Calculated properties

A (101) slab of Al4CrFe5 (P4/mmm) (11.0 Å thick) was studied in DFT (PBEsol) (remark: doubtful), where its average nearest-neighbor distance equals 2.387 Å, its distance between the top and bottom atomic planes of the slab equals 10.46 Å and its minimum distance between any two atoms equals 2.221 Å.

Within hybrid DFT (HSE06), a (10-11) slab of CuNi (R-3m) (6.4 Å thick) is found to have a D(E) averaged from about 0.2 eV below to about 0.2 eV above EF of 0.259 states/eV per atom, a DOS spin polarization near EF of -3.67 % and a largest local spin magnetic moment μ_spin of 0.993 μB.

Within HISS+SOC, BaCu2In (R-3m) is found to have a computed energy gap of 0.00 eV.

Within SCAN+rVV10, AuSbSn (F-43m) is found to have a D(E) averaged from about 0.4 eV below to about 0.4 eV above EF of 0.363 states/eV per atom.

Within BEEF-vdW, In5Bi2Te (Fmm2) is found to have a D(E) averaged from about 0.4 eV below to about 0.4 eV above EF of 0.449 states/eV per atom.

perovskite strontium ferrate(IV) was studied in r²SCAN+rVV10, where its net magnetic moment μ equals 0.78 Bohr magnetons per atom. Measurements on it find a saturation moment per atom of 0.7 μB (in a saturating field, 4 K, pulsed-field magnetization along [111]).

Within DFT (PBEsol), a (0001) slab of Au2PdZn2 (R-3m) (9.5 Å thick) (remark: doubtful) is found to have a D(E) averaged from about 0.2 eV below to about 0.2 eV above EF of 0.235 states/eV per atom.

A platinum atom occupying a rhodium lattice site (site 3 of 3) in PdRh3Y4 (P4/mmm) (1 out of 12) was studied in BEEF-vdW, where its D(E) averaged from about 0.4 eV below to about 0.4 eV above EF equals 0.556 states/eV per atom.

Within DFT (PBEsol), Au3W (Fm-3m) is found to have a heat of formation of 0.52 eV/atom.

Within DFT (r2SCAN), a neutral chromium antisite on the iridium site (site 1 of 2) in CrIr6Ti (P-6m2) (24-atom host supercell) is found to have a DOS spin polarization near EF of 14.09 % and a largest local spin magnetic moment μ_spin of 2.509 μB.

Within hybrid DFT (HSE06), Ge3Si3V2W (C2) is found to have a V/N of 13.6 A^3/atom.

Within DFT (PBEsol), a (101) slab of CrPt (P4/mmm) (13.0 Å thick) (remark: not the ground state; doubtful) is found to have a distance between the top and bottom atomic planes of the slab of 10.85 Å.

Within r²SCAN+rVV10, the (110) surface of V5Cr3 (P4/mmm) (10.2 Å film) is found to have a D(E) averaged from about 0.2 eV below to about 0.2 eV above EF of 1.002 states/eV per atom.

Within r²SCAN+SOC, a (11-20) slab of AsP2Ta3 (P-6m2) (6.6 Å thick) (remark: doubtful: it includes the strain energy of another functional's geometry) is found to have a surface energy per unit area of 2.41 J m-2.

A cadmium atom occupying an indium lattice site in 3R-silver indium oxide (1 out of 7) was studied in DSH (remark: doubtful), where its total spin moment per cell equals 0.499 μB and its largest local spin magnetic moment μ_spin equals 0.054 μB.

Ag2AlCuSn (Fmm2) was studied in rVV10, where its D(E) averaged from about 0.4 eV below to about 0.4 eV above EF equals 0.387 states/eV per atom.